Calculated properties

Crystal	Space group	Case	Functional	Result	expt.
Hf2As	I4/mmm, #139	-	PBEsol	lowest optical phonon frequency at Γ (imaginary shown as negative) 121.2 cm-1	-
Pb2CGe	P-4m2	-	PET-OMat-S (machine-learned potential)	lowest optical phonon frequency at Γ (imaginary shown as negative) 28.99 cm-1	-
MoCo	P4/mmm	-1% biaxial strain in the (001) plane	r²SCAN	lowest optical phonon frequency at Γ (imaginary shown as negative) 180.8 cm-1	-
HfRhCuSi2	I-4m2, #119	-	MACE-MPA-0 (machine-learned potential)	lowest optical phonon frequency at Γ (imaginary shown as negative) 87.33 cm-1	-
Ag4O3	I41/amd, #141	lattice parameters set to Cu4O3 values	r²SCAN	lowest optical phonon frequency at Γ (imaginary shown as negative) -182.2 cm-1	-
Cd4Hg2S3TeSe2	Cm	-2.4% biaxial strain in the (001) plane	Stillinger-Weber (force field)	lowest optical phonon frequency at Γ (imaginary shown as negative) 52.39 cm-1	-
CeNI	P4/nmm, #129	-	r2SCAN+D3(BJ)	lowest optical phonon frequency at Γ (imaginary shown as negative) 59.08 cm-1	-
lanthanum tantalate (LaTaO4)	I41/a, #88	-	PBEsol	lowest optical phonon frequency at Γ (imaginary shown as negative) 57.91 cm-1; average ε∞ 4.569; polarization-averaged long-wavelength refractive index 2.138; linear birefringence (e-ray index minus o-ray index) -0.035	LaTaO4 (monoclinic P21/c): electronic permittivity 4.63 (ceramic, 300 K, infrared reflectivity fit)
Mg2Cd2ZnTe5	R3m, #160	-	PET-OMat-S+D3(BJ) (machine-learned potential)	lowest optical phonon frequency at Γ (imaginary shown as negative) 17.60 cm-1	-
NaZnAsO4	I-4	-	PBEsol	lowest optical phonon frequency at Γ (imaginary shown as negative) 111.8 cm-1; average ε∞ 2.953; polarization-averaged long-wavelength refractive index 1.718; linear birefringence (e-ray index minus o-ray index) 0.027	-
chalcopyrite copper gallium sulfide	I-42d, #122	+1.5% (001) biaxial strain	HSE06	lowest optical phonon frequency at Γ (imaginary shown as negative) 78.56 cm-1	-
germanium dioxide (GeO2)	P-3m1, #164	-	HSE06+D3(BJ)	lowest optical phonon frequency at Γ (imaginary shown as negative) 444.6 cm-1	-
Pd2AuSbSn	P3m1	-	PBEsol	lowest optical phonon frequency at Γ (imaginary shown as negative) 49.78 cm-1	-
KGeSb	P3m1, #156	-	BEEF-vdW	lowest optical phonon frequency at Γ (imaginary shown as negative) 77.95 cm-1	-
hexagonal vanadium diboride	-	-	PBEsol	lowest optical phonon frequency at Γ (imaginary shown as negative) 486.7 cm-1	-
RbK2LaBr6	R3, #146	lattice parameters set to RbK2LaI6 values	r²SCAN	lowest optical phonon frequency at Γ (imaginary shown as negative) 19.92 cm-1; average ε∞ 2.257; polarization-averaged long-wavelength refractive index 1.502; linear birefringence (e-ray index minus o-ray index) -0.005	-
BiO2	C2/c	-	r2SCAN+D4	lowest optical phonon frequency at Γ (imaginary shown as negative) 57.62 cm-1; average ε∞ 6.298; polarization-averaged long-wavelength refractive index 2.510	-
BaMgHg2Al2	P-3m1, #164	-	AM05	lowest optical phonon frequency at Γ (imaginary shown as negative) 44.59 cm-1	-
AgInTe2	P-4m2	-	r²SCAN	lowest optical phonon frequency at Γ (imaginary shown as negative) 30.42 cm-1; lattice thermal conductivity (κxx + κyy + κzz)/3 at 300 K 2.449 W m-1 K-1; lattice thermal conductivity κL along c at 300 K 2.288 W m-1 K-1; κl,avg (300 K, no isotope scattering) 2.458 W m-1 K-1	AgInTe2 (I-42d): thermal conductivity 1.57 W/(m K) (polycrystal, 295 K, less the electrons' part, laser flash); AgInTe2 (chalcopyrite, I-42d): thermal conductivity 0.015 W/(cm K)
MgMoAu2	P4/mmm, #123	-	PBEsol	lowest optical phonon frequency at Γ (imaginary shown as negative) 76.79 cm-1	-
CsTiO6Cl	P312, #149	-	r2SCAN+D3(BJ)-ATM	lowest optical phonon frequency at Γ (imaginary shown as negative) 58.15 cm-1; average ε∞ 3.620; polarization-averaged long-wavelength refractive index 1.903	-
La2Rh	P-3m1, #164	-	PBEsol	lowest optical phonon frequency at Γ (imaginary shown as negative) 69.01 cm-1; phonon-limited basal-plane resistivity at 300 K 51.68 μΩ cm; phonon resistivity ρph parallel to c at T = 300 K 65.48 μΩ cm; total EPC strength λ 0.762; electronic mean free path at T = 300 K 2.809 nm	-
zinc-blende indium phosphide	F-43m, #216	under biaxial strain of +2% in the (110) plane, other dimensions fixed	HSE06	lowest optical phonon frequency at Γ (imaginary shown as negative) 281.6 cm-1	-
silver dicyanamide (AgC2N3)	Pnma, #62	-	r²SCAN	lowest optical phonon frequency at Γ (imaginary shown as negative) -42.92 cm-1; average ε∞ 3.432; polarization-averaged long-wavelength refractive index 1.853	-
AlRu2B2	P4/mbm, #127	-	PBEsol	lowest optical phonon frequency at Γ (imaginary shown as negative) 95.18 cm-1	-
magnesium hexafluorostannate (MgSnF6)	P312, #149	-	r2SCAN+D3(BJ)	lowest optical phonon frequency at Γ (imaginary shown as negative) 133.8 cm-1; average ε∞ 2.120; polarization-averaged long-wavelength refractive index 1.456; linear birefringence (e-ray index minus o-ray index) 0.007	-
PbSnSSe	P2/m, #10	-1% uniaxial deformation along [100]	r²SCAN	lowest optical phonon frequency at Γ (imaginary shown as negative) -83.49 cm-1	-
CdI2-type platinum dioxide	-	-	r2SCAN+D3(BJ)	lowest optical phonon frequency at Γ (imaginary shown as negative) 520.9 cm-1; lattice thermal conductivity (κxx + κyy + κzz)/3 at 300 K 286.7 W m-1 K-1; κL (⊥ c, 300 K) 427.3 W m-1 K-1; lattice thermal conductivity κL along c at 300 K 5.426 W m-1 K-1; κl,avg (300 K, no isotope scattering) 307.6 W m-1 K-1	-
ScTlGeF6	P312, #149	-	r²SCAN	lowest optical phonon frequency at Γ (imaginary shown as negative) -126.0 cm-1; average ε∞ 2.634; polarization-averaged long-wavelength refractive index 1.623; linear birefringence (e-ray index minus o-ray index) -0.081	-
Ga2Al5As2Sb5	R3m, #160	+1.2% uniaxial deformation along [0001]	PET-OMat-S (machine-learned potential)	lowest optical phonon frequency at Γ (imaginary shown as negative) 29.11 cm-1	-
Zr2InN	P63/mmc	+1.5% biaxial strain in the (0001) plane, other dimensions held	r²SCAN	lowest optical phonon frequency at Γ (imaginary shown as negative) 63.50 cm-1	-
ScAlCO	P63mc, #186	-0.8% uniaxial deformation along [1-100]	r²SCAN	lowest optical phonon frequency at Γ (imaginary shown as negative) 129.4 cm-1; lattice thermal conductivity (κxx + κyy + κzz)/3 at 300 K 29.21 W m-1 K-1; κL (⊥ c, 300 K) 31.00 W m-1 K-1; lattice thermal conductivity κL along c at 300 K 25.63 W m-1 K-1; κl,avg (300 K, no isotope scattering) 29.23 W m-1 K-1	-